DFT results

rock-salt SnP (Fm-3m), -3% uniaxial strain along [001] | GGA-PBEsol (remark: without LO-TO splitting) | highest phonon wavenumber at q = 0 (without LO–TO splitting) 218 cm-1
NbScY2 (Pmm2) | PET-OMat-S (machine-learned potential) (remark: without LO-TO splitting) | highest phonon wavenumber at q = 0 (without LO–TO splitting) 185 cm-1
titanium arsenide (Fm-3m), -4.5% (001) biaxial strain, out-of-plane dimension fixed | GGA-PBE (remark: without LO-TO splitting) | highest phonon wavenumber at q = 0 (without LO–TO splitting) 342 cm-1
CuPt-ordered Ga0.5Al0.5As (R3m), uniaxial ε_[0001] = -4.5%, ε⊥ = 0 | MACE-MPA-0 (machine-learned potential) (remark: without LO-TO splitting) | highest phonon wavenumber at q = 0 (without LO–TO splitting) 353 cm-1
lithium indium oxide (R-3m), uniaxial strain ε = -0.75% along [0001] | PET-OMAD-S (machine-learned potential) (remark: without LO-TO splitting) | highest phonon wavenumber at q = 0 (without LO–TO splitting) 472 cm-1
Zr3Si3N8 (C2) | MACE-MPA-0 (machine-learned potential) (remark: without LO-TO splitting) | highest phonon wavenumber at q = 0 (without LO–TO splitting) 761 cm-1
A15 trivanadium silicide (Pm-3n), under 8 GPa pressure | GGA-PBEsol (remark: without LO-TO splitting) | highest phonon wavenumber at q = 0 (without LO–TO splitting) 377 cm-1
wurtzite indium arsenide (P63mc), -4.5% (0001) biaxial strain, out-of-plane dimension fixed | PET-OMAD-S (machine-learned potential) (remark: without LO-TO splitting) | highest phonon wavenumber at q = 0 (without LO–TO splitting) 238 cm-1 [experiment: InAs (P63mc): highest zone-centre phonon 217.2 cm⁻¹ (nanostructure, 78 K, Raman scattering)]
ordered InP0.5As0.5 (P-4m2) | RPBE (remark: without LO-TO splitting) | highest phonon wavenumber at q = 0 (without LO–TO splitting) 272 cm-1
rock-salt silicon carbide, uniaxial ε_[111] = +3.6%, ε⊥ = 0 | PET-OMat-S (machine-learned potential) (remark: without LO-TO splitting) | highest phonon wavenumber at q = 0 (without LO–TO splitting) 351 cm-1 [experiment: unstrained SiC (3-layer polytype, F-43m): highest zone-centre phonon 795 cm⁻¹ (Raman)]
ZrCr3CN3 (P3m1) | PET-OMat-S (machine-learned potential) (remark: without LO-TO splitting) | highest phonon wavenumber at q = 0 (without LO–TO splitting) 731 cm-1
AlGa2P2Sb (P3m1) | MACE-MPA-0 (machine-learned potential) (remark: without LO-TO splitting) | highest phonon wavenumber at q = 0 (without LO–TO splitting) 431 cm-1
HgPbSTe (R3m) | PET-OMAD-S (machine-learned potential) (remark: without LO-TO splitting) | highest phonon wavenumber at q = 0 (without LO–TO splitting) 190 cm-1
CsCl-type MgLa | GGA-PBEsol (remark: without LO-TO splitting) | highest phonon wavenumber at q = 0 (without LO–TO splitting) 204 cm-1
AlRuY2O6 (Fm-3m) | PET-OMat-S (machine-learned potential) (remark: without LO-TO splitting) | highest phonon wavenumber at q = 0 (without LO–TO splitting) 867 cm-1
CuAl (P-6m2) | r²SCAN (remark: without LO-TO splitting) | highest phonon wavenumber at q = 0 (without LO–TO splitting) 316 cm-1
Ti2SnPbO6 (P4/mmm) | MACE-MPA-0 (machine-learned potential) (remark: without LO-TO splitting) | highest phonon wavenumber at q = 0 (without LO–TO splitting) 645 cm-1
ferroelectric sodium nitrite, uniaxial ε_[001] = +1.6%, ε⊥ = 0 | GGA-PBEsol (remark: without LO-TO splitting) | highest phonon wavenumber at q = 0 (without LO–TO splitting) 1340 cm-1 [experiment: unstrained NaNO2 (Imm2): highest zone-centre phonon 1327 cm⁻¹ (powder, Raman)]
ZrSiC2 (P63mc) | MACE-MPA-0 (machine-learned potential) (remark: without LO-TO splitting) | highest phonon wavenumber at q = 0 (without LO–TO splitting) 648 cm-1
TaN (P63/mmc) | PET-OMat-S (machine-learned potential) (remark: without LO-TO splitting) | highest phonon wavenumber at q = 0 (without LO–TO splitting) 501 cm-1
SnWSe4 (P-6m2), in the unit cell of WSnS4 | rev-vdW-DF2 (remark: without LO-TO splitting) | highest phonon wavenumber at q = 0 (without LO–TO splitting) 289 cm-1
indium monosulfide (P63/mmc) | DFT-LDA (remark: without LO-TO splitting) | highest phonon wavenumber at q = 0 (without LO–TO splitting) 302 cm-1 [experiment: InS (Pnnm): highest zone-centre phonon 317.6 cm⁻¹ (single crystal, 300 K, Raman scattering)]
ordered Si0.5Ge0.5 (R3m), +1.6% equibiaxial strain in (0001) | GGA-PBE (remark: without LO-TO splitting) | highest phonon wavenumber at q = 0 (without LO–TO splitting) 434 cm-1 [experiment: Si0.5Ge0.5 (diamond-type random alloy, Fd-3m): highest zone-centre phonon 490 cm⁻¹ (film, 300 K, Raman scattering)]
PtO2, sheet | DFT-LDA (remark: without LO-TO splitting) | highest phonon wavenumber at q = 0 (without LO–TO splitting) 590 cm-1